Within DFT-r2SCAN, Ru2Al3 (space group I4/mmm, No. 139) is found to have a mean atomic volume of 13.5 Å3/atom. LiRhSSe (space group R3m) was studied in DFT-r2SCAN, where its mean atomic volume equals 17.9 Å3/atom. Within PET-MAD-S 1.6 (machine-learned potential), Cd4ZnS4Te (space group I-4m2, No. 119) is found to have a mean atomic volume of 25.8 Å3/atom. Within PET-OMat-S (machine-learned potential), InGaAl2P4 (space group Amm2, No. 38) is found to have a mean atomic volume of 22.2 Å3/atom. Pt3CuAl2 (space group P3m1, No. 156) (+1.2% biaxial strain in the (0001) plane) was studied in r2SCAN+D3(BJ)-ATM, where its mean atomic volume equals 14.7 Å3/atom. NaBeSb (space group P63/mmc, No. 194) was studied in DFT-r2SCAN, where its mean atomic volume equals 23.2 Å3/atom. In the lab, it shows a volume of 23.10 Å³/atom (diffraction). Within r2SCAN+SOC, La3Tl2Ga (space group P-3m1, No. 164) is found to have a mean atomic volume of 29.8 Å3/atom. Within DFT-r2SCAN, FrRbSe3S (space group Cm, No. 8) (remark: doubtful: it relaxed to a cell whose proportions differ from the given one's by over 8%) is found to have a mean atomic volume of 34.9 Å3/atom. Within PET-OMat-S (machine-learned potential), Ba4PbTe5 (space group I4/mmm, No. 139) is found to have a mean atomic volume of 42.9 Å3/atom. Ag2ScPd2 (space group C2/m, No. 12) was studied in DFT-HSE06, where its mean atomic volume equals 17.0 Å3/atom. Ta4WRe (space group P4/mmm) was studied in PET-OMat-S (machine-learned potential), where its mean atomic volume equals 17.2 Å3/atom. Within PET-OMAD-S (machine-learned potential), wurtzite zinc selenide (at 4 GPa) is found to have a mean atomic volume of 21.2 Å3/atom. Measurements on ZnSe (P63mc) at ambient pressure find a volume of 22.39 Å³/atom (diffraction). Within DFT (LDA), Zn5Ag (space group P4/mmm, No. 123) is found to have a mean atomic volume of 13.4 Å3/atom. Within DFT-r2SCAN, In2Ga2P3Sb (space group R3m, No. 160) is found to have a mean atomic volume of 25.1 Å3/atom. Pt2Fe7 (space group P-31m, No. 162) was studied in TM (remark: doubtful: the cells may be in different spin or electronic states, so their differences needn't come from the stated change), where its mean atomic volume equals 12.6 Å3/atom. Within WC, Cs3AgTe (space group P63/m) (-1.5% uniaxial strain along [0001]) is found to have a mean atomic volume of 44.2 Å3/atom.